nickel(II) chromate [Cmcm], +1.6% biaxial strain in the (001) plane by MACE-MPA-0 (machine-learned potential) => strain energy per atom 3.086 meV atom⁻¹, mean biaxial stress (tension positive) 2.511 GPa
Pd2Na [P63/mmc], -1.2% biaxial strain in the (0001) plane by GGA-PBE => mean atomic volume 18.0 Å^3/atom
nevskite (bismuth monoselenide) by PBE+D3(BJ) => cell parameter a 4.221 Å, c-axis length 22.64 Å, D_calc 8.211 g/cm^3, nearest-neighbor distance averaged over all atoms 2.935 Å, minimum nearest-neighbour distance for Bi 2.871 Å [observed: a = 5.99 Å (298 K), density 7.98 g/cm³]
simple cubic elemental antimony, at 1.5 GPa by AM05 => theoretical bandgap 0.00 eV [observed: Sb (amorphous) at ambient pressure: band gap 0.1 eV]
Sr2HfZrO6 [Amm2], at 12 GPa by PET-OMat-S (machine-learned potential) => mean atomic volume 13.4 Å^3/atom
SiGe7 [P-43m] by GGA-PBE => cell parameter a 5.726 Å, D_calc 4.745 g/cm^3, nearest-neighbor distance averaged over all atoms 2.464 Å
BiAlO3 [R32] by DFT-LDA => theoretical smallest valence-to-conduction band gap at the same k-point 1.220 eV
copper iron tin sulphide [Fmm2] by DFT-LDA => maximum local spin moment 2.807 μB
W3ReS8 [Pmm2], -2.4% uniaxial strain along [001] by PBE+D3(BJ) => mean atomic volume 17.0 Å^3/atom
antifluorite Na2S [Fm-3m], +0.5% biaxial strain in the (001) plane by PBE+D3(BJ) => mean atomic volume 22.4 Å^3/atom [observed: unstrained Na2S (Fm-3m): volume 23.39 Å³/atom (diffraction)]
Sr4Ni3F14 [P-62m] by PBE+U => cell parameter a 6.804 Å, c-axis length 7.259 Å
LiFeNbO4 [P4322] by r2SCAN meta-GGA => maximum local spin moment 3.600 μB